Crystal & Space group & Case & Method & Remark & Result & experimental value \\
\hline
Co2Ni3Pt5Cu6 & #1 & 41% unlike-species pairs, P1 ordering & SevenNet-0 (machine-learned potential) & - & total energy with respect to the P1 configuration with 59% unlike-atom pairs 57.29 meV per atom & - \\
Nb2MoWS6Se2 & #1 & -3% biaxial strain in (001), no Poisson relaxation & GFN1-xTB (tight binding) & - & calculated E_gap 0.0 eV & - \\
ThCr2Si2-type LaCo2Si2 & - & - & DFT-PBEsol & - & average volume per atom 16 Å3/atom & volume 16.27 Å³/atom (diffraction) \\
FeSi & Pm-3m & - & DFT-PBEsol & doubtful & electronic DOS in a window of about ±0.2 eV centered on the Fermi energy 0.321 states/eV per atom; Fermi velocity averaged over the Fermi surface 1.595 10⁵ m/s & - \\
Mg2SnBeSe4 & C2/m & - & r2SCANh & - & calculated E_g^dir 2.079 eV & - \\
CoAl2SeO8 & #65 & - & HSEsol & - & calculated E_gap 1.7 eV & - \\
Cd4GeSiO8 & #10 & (010) plane strained biaxially by +1.6% & MGGAC & - & electron effective mass m* 0.21 m0 & - \\
CrMoP2 & #164 & - & DFT (r2SCAN) & - & average volume per atom 13 Å3/atom & - \\
SiC & #156 & +2% biaxial strain in (11-20), no Poisson relaxation & hybrid DFT (HSE06) & - & calculated E_g^dir 3.753 eV; hole effective mass (harmonic mean over directions) 0.565 m0 & unstrained SiC (alpha, wurtzite, P63mc): hole mass 1 m_e (300 K); unstrained SiC (cubic, F-43m): smallest direct gap 6.0 eV (300 K) \\
InSnBi & #62 & - & LAK & - & electronic DOS in a window of about ±0.4 eV centered on the Fermi energy 0.503 states/eV per atom & - \\
CoNi3Al2 & #47 & spin-parallel state & AM05 & - & net spin moment 0.3 μB/atom & - \\
V2PdAg & P4/mmm & - & MS1 & - & electronic DOS in a window of about ±0.2 eV centered on the Fermi energy 0.885 states/eV per atom; Fermi velocity averaged over the Fermi surface 3.105 10⁵ m/s & - \\